Calculated properties

Q: What does DFT (r2SCAN) give for Cu5AlGe in P4/mmm?
A: The closest Cu–Ge contact distance is 2.42 Å, the closest Cu–Al contact distance is 2.55 Å and the shortest Cu–Cu bond length is 2.55 Å.

Q: What does hybrid DFT (HSE06) give for HfMnO₄ in #13?
A: The calculated band gap is 3.17 eV.

Q: What does DFT (r2SCAN) give for Ga₃Pt₄MnSr₂ in #115?
A: The closest Pt–Ga contact distance is 2.55 Å, the closest Mn–Pt contact distance is 2.59 Å and the closest Sr–Pt contact distance is 3.26 Å.

Q: What does r2SCAN+rVV10 shifted to the HSE06 gap give for FrCl₅ in #12?
A: The RI at 589 nm (along b) is 1.61, the RI at 589 nm (15° from the c axis) is 2.15 and the refractive index for 589 nm light polarised at an angle of 51° to the a-axis is 2.58.

Task: estimate the hybrid DFT (HSE06) result for OsCoCsP₂ in #119.
Answer: calculated band gap 0.00 eV

Q: What does hybrid DFT (HSE06) give for Mn3(SeO3)3·H2O in P-1?
A: The maximum absolute local magnetic moment on Mn (atomic-sphere integration) is 4.28 μB.
When it is measured, the ordered moment is 4.3 μB (triclinic selenite hydrate, for Mn, 2 K, neutron powder diffraction).

Q: What does DFT (r2SCAN) give for Nb3Fe2 in P4/mmm?
A: The average QTAIM charge of Nb is 0.50 e and the average QTAIM charge of Fe is -0.74 e.

Q: What does DFT (r2SCAN) give for RhAg₂KF₆ in #148?
A: The formation energy from the elements is -1.83 eV per atom.

Task: estimate the DFT (r2SCAN) result for Pd₄Si in #65.
Answer: CIELAB lightness L* 77, a* 0.00, b* (CIELAB color) 0.00 and chroma C* 0.00

Task: estimate the r2SCAN+rVV10 result for ScSr₃As₃ in #62.
Answer: rate of change of the band gap with pressure -13.5 meV/GPa, calculated derivative of the band gap with respect to ln V 0.58 eV, calculated derivative of the smallest direct gap with respect to ln V 1.10 eV and bulk modulus 42.8 GPa

Q: What does r2SCAN+U give for BiCu₂O₆P in #62?
A: The formation energy from the elements is -1.62 eV per atom.

Q: What does DFT (r2SCAN) give for Mo₇V₅ in #12?
A: The V 3d orbital occupancy per atom is 3.9, the normalized first moment of the occupied V 3d projected density of states about E_F is -1.59 eV, the Mo 4d orbital occupancy per atom is 5.3 and the normalized first moment of the occupied Mo 4d projected density of states about E_F is -2.44 eV.

Task: estimate the r2SCAN+rVV10 result for SnAgSeS in #99.
Answer: bulk resistivity times mean free path along the axis where the product is largest 456 ×10⁻¹⁶ Ω m²

Q: What does r2SCAN+rVV10 give for PaGaHgCl₆ in #163?
A: The formation energy relative to the convex hull is 150 meV atom⁻¹, the cohesive energy E_c is 3.60 eV per atom, the density is 3.86 g/cm³ and the SOC-corrected formation energy is -1.543 eV per atom.

Task: estimate the r2SCAN+rVV10 result for La3Te in Pnma.
Answer: total magnetic moment per atom 0.06 μB per atom

Task: estimate the r2SCAN + spin-orbit coupling result for In₂Ca₅P₆ in #55.
Answer: spin-splitting energy ΔE (VB) 0.00 meV, spin-splitting parameter α of the valence band 0.00 eV Å, spin splitting Δ_CB 0.00 meV and spin-splitting parameter α of the conduction band 0.00 eV Å

Q: What does r2SCAN+rVV10 give for C₁₂H₁₀Br₂N₂Zn in #2?
A: The mean Bader basin volume V_Bader of N is 13.3 Å^3, the mean Bader basin volume V_Bader of H is 6.5 Å^3, the mean Bader basin volume V_Bader of Zn is 12.9 Å^3, the mean Bader basin volume V_Bader of C is 10.5 Å^3 and the mean Bader basin volume V_Bader of Br is 41.0 Å^3.

Q: What does r2SCAN+rVV10 give for Mg₂LiCsCl₆ in #15?
A: The closest Li–Cl contact distance is 2.32 Å, the closest Mg–Cl contact distance is 2.32 Å and the closest Cs–Cl contact distance is 3.39 Å.

Task: estimate the r2SCAN+rVV10 result for C₄H₁₂N₁₈O₄Zn in #14.
Answer: electric field gradient (EFG) V_zz at zinc nuclei -4.89 ×10²¹ V/m², η of the EFG at Zn 0.77, absolute value of the nuclear quadrupole coupling constant of zinc 14.4 MHz and highest NQR transition frequency for Zn 3.97 MHz

Task: estimate the DFT (r2SCAN) result for LaSc2Cu in P4/mmm.
Answer: volume-normalised absorption cross-section of a small spherical particle in water over 400–700 nm 23 μm²/μm³ and volume-normalised absorption cross-section of a small spherical particle in water over 700–1350 nm 4.8 μm²/μm³

Q: What does r2SCAN+U give for LiTlMoF6 in C2?
A: The formation energy from the elements is -2.70 eV per atom.

Task: estimate the DFT (r2SCAN) result for Pd₁₂CrSb₃ in #123.
Answer: Sb 5p orbital occupancy per atom 3.0 and normalized first moment of the occupied Sb 5p projected density of states about E_F -5.01 eV

Task: estimate the hybrid DFT (HSE06) result for K₆SbF₁₂ in #148.
Answer: calculated band gap 0.00 eV

Q: What does DFT (r2SCAN) give for Am₄O₄S₃ in #38?
A: The formation energy from the elements is -2.64 eV per atom.

Task: estimate the r2SCAN+rVV10 result for AlPtCaBa in #160.
Answer: C11 46.4 GPa, C12 35.4 GPa, C13 11.9 GPa, C33 32.5 GPa, C44 5.1 GPa and C14 3.9 GPa

Q: What does r2SCAN+rVV10 give for La6AuTe5 in C2/m?
A: The mean Bader basin volume V_Bader of La is 24.4 Å^3, the mean Bader basin volume V_Bader of Au is 40.5 Å^3 and the mean Bader basin volume V_Bader of Te is 42.4 Å^3.

Q: What does DFT (r2SCAN) give for PdAu2Ga6 in Immm?
A: The Pd 4d contribution to N(E_F) in states per eV per Pd atom is 0.16, the Au 5d contribution to N(E_F) in states per eV per Au atom is 0.080, the Ga 4s contribution to N(E_F) in states per eV per Ga atom is 0.14 and the Ga 4p contribution to N(E_F) in states per eV per Ga atom is 0.31.

Task: estimate the DFT (r2SCAN) result for Ag6Zn5 in C2/m.
Answer: average QTAIM charge of Ag -0.17 e and average QTAIM charge of Zn 0.20 e

Q: What does r2SCAN+U give for RbFeS₂O₈ in #147?
A: The mean Bader basin volume V_Bader of Rb is 26.4 Å^3, the mean Bader basin volume V_Bader of Fe is 7.5 Å^3, the mean Bader basin volume V_Bader of S is 3.5 Å^3 and the mean Bader basin volume V_Bader of O is 15.6 Å^3.

Task: estimate the DFT (r2SCAN) result for RuFeCaB₂ in #119.
Answer: Fe 3d orbital occupancy per atom 6.8, normalized first moment of the occupied Fe 3d projected density of states about E_F -2.56 eV, Ru 4d orbital occupancy per atom 7.3, normalized first moment of the occupied Ru 4d projected density of states about E_F -3.37 eV, B 2p orbital occupancy per atom 2.6 and normalized first moment of the occupied B 2p projected density of states about E_F -3.28 eV

Task: estimate the DFT (r2SCAN) result for Au4In3Ge in Pmm2.
Answer: Au 5d orbital occupancy per atom 9.6, normalized first moment of the occupied Au 5d projected density of states about E_F -4.99 eV, In 5s orbital occupancy per atom 1.4, normalized first moment of the occupied In 5s projected density of states about E_F -5.33 eV, In 5p orbital occupancy per atom 2.0 and normalized first moment of the occupied In 5p projected density of states about E_F -4.01 eV

Task: estimate the r2SCAN+U result for MnV4O12 in P1.
Answer: hole effective mass at 5° from [1−10] 7.4 m0 and hole effective mass at 3° from [110] 9.7 m0